Sc3ZrO (No. 8) by r2SCAN meta-GGA → net magnetization 0.00 Bohr magnetons per atom
Zr3ZnO (No. 63) by r2SCAN meta-GGA → r2SCAN square-wire resistivity ρ (w = 8 nm, T = 300 K, any SOC correction included) 34.0 uOhm cm, Drude relaxation time at 300 K (r2SCAN, with any spin-orbit correction) 7.3 fs, electrical resistivity due to phonon scattering at 77 K in the Ziman approximation, using r2SCAN with any correction for spin-orbit interaction 8.40 uOhm cm, r2SCAN plasma energy including any spin-orbit correction 3.47 eV, r2SCAN phonon-limited temperature coefficient of resistivity α at 300 K with any correction for spin-orbit coupling 0.367 % per K, ρ_max/ρ_min over crystal directions 5.59
CaAu6Bi2 (No. 156) by r2SCAN+rVV10 → shear modulus 26 GPa, Young's modulus (Y) 73 GPa
Ti3PdAl4 (P4/mmm), (104) surface by r2SCAN meta-GGA → specific surface energy 1.74 J m⁻²
chromium(II) orthosilicate (Cr2SiO4) (No. 70), temperature: 600 by Boltzmann equation in PET-OMat, on a structure that the potential relaxed and DFT didn't → MLIP-BTE average phonon linewidth normalized by frequency at 600 K 6.59 %, coherence fraction κ_C/κ_L at 600 K (MLIP, BTE) 27.77 %, four-phonon scattering rate normalized to the total rate for heat-carrying phonons at 600 K (BTE with MLP force constants) 27.8 %, Λ at κ_cum/κ_L = 0.5 (MLP-based phonon BTE, 600 K) 4.2 nm
manganese aluminum boride MAB phase by DFT (PBEsol) → atomic volume 8.9 Å^3/atom [expt.: volume = 9.35 Å³/atom (diffraction)]
ZrMo7 (P4/mmm), (001) surface by DFT (PBEsol) → specific surface energy 3.15 J m⁻²
Ba2AgInO4 (No. 127) by r2SCAN meta-GGA → bulk modulus 81 GPa
In3PS3 (No. 8) by r2SCAN+rVV10 → net magnetization 0.00 Bohr magnetons per atom
Ca3SnTe4(110) surface (No. 123) by r2SCAN meta-GGA → specific surface energy 0.30 J m⁻²
Ba8HfTi7O24 (No. 107) by r2SCANh → theoretical E_g (with SOC) 3.11 eV, ρ 6.35 g/cm3, signed distance to the hull of all other phases (positive above) 6 meV atom⁻¹
ScAg3 (Pmmn) by r2SCAN meta-GGA → ρ 8.46 g/cm3, signed distance to the hull of all other phases (positive above) 18 meV atom⁻¹, crystal binding energy relative to isolated atoms 3.37 eV atom⁻¹, D(E_F) 0.45 per eV per atom
Sb4Te3S3 (No. 26) by r2SCAN meta-GGA → theoretical Kane parameter E_p for the transition across the lowest direct bandgap 0.31 eV
magnesium selenide (MgSe) (No. 216), temperature: 300 by Boltzmann equation in PET-MAD, on a structure that the potential relaxed and DFT didn't → coherence fraction κ_C/κ_L at 300 K (MLIP, BTE) 1.02 %, four-phonon scattering rate normalized to the total rate for heat-carrying phonons at 300 K (BTE with MLP force constants) 15.4 %, Λ at κ_cum/κ_L = 0.5 (MLP-based phonon BTE, 300 K) 81.5 nm, lattice thermal conductivity along the a axis at 300 K from the Boltzmann transport equation with a machine learning interatomic potential 24.73 W/(m·K), lattice thermal conductivity κ_b at 300 K from BTE calculations with an ML potential 24.73 W/(m·K), lattice contribution to the c-axis thermal conductivity at 300 K from Boltzmann transport theory with a machine learning potential (MLP) 24.73 W/(m·K)
InAs3Se6 (No. 11) by HSE06 hybrid DFT → theoretical energy band gap 0.80 eV
TaRu2 (No. 139) by r2SCAN meta-GGA → ρ 13.79 g/cm3, signed distance to the hull of all other phases (positive above) 248 meV atom⁻¹, crystal binding energy relative to isolated atoms 6.96 eV atom⁻¹, D(E_F) 0.89 per eV per atom